rev-vdW-DF2 run on Au2NiIn (Pmmm) finished: mean atomic volume = 17 Å³ per atom
PBEsol run on ordered Hf0.5Ti0.5WO4 (Cmmm), uniaxial [001] strain of -0.5% finished: mean atomic volume = 11 Å³ per atom
SevenNet-0+D3(BJ) (machine-learned potential) run on Cd3In2GeO8 (Cm), (001) plane strained biaxially by -1.5% finished: mean atomic volume = 14 Å³ per atom
PBE run on ordered Hf0.25Zr0.75Se2 (Pmm2) finished: mean atomic volume = 24 Å³ per atom
PBEsol run on Ag6InSi (P4/mmm), +1% biaxial strain in the (001) plane finished: mean atomic volume = 17 Å³ per atom
LDA run on Bi2MnAlO6 (P4/mmm) finished: mean atomic volume = 11 Å³ per atom
SevenNet-l3i5+D3(BJ) (machine-learned potential) run on Ba2SrTi3O9 (Pmm2), uniaxial [100] strain of +1% finished: mean atomic volume = 13 Å³ per atom
PBE+U run on NaCoAlF6 (P321) finished: mean atomic volume = 12 Å³ per atom
rev-vdW-DF2 run on Pb2RuTaO6 (Pmm2) finished: mean atomic volume = 13 Å³ per atom
PET-OMAD-S (machine-learned potential) run on Al6NP3Sb2 (P3m1), at 4.5 GPa finished: mean atomic volume = 20 Å³ per atom
PBE+U run on Mg3Co3B4O12 (R3) finished: mean atomic volume = 11 Å³ per atom
PET-OMAD-S (machine-learned potential) run on thallous chloride (TlCl) (Fm-3m) finished: mean atomic volume = 32 Å³ per atom; vs lab value: TlCl (Pm-3m): volume = 29.68 Å³/atom (diffraction)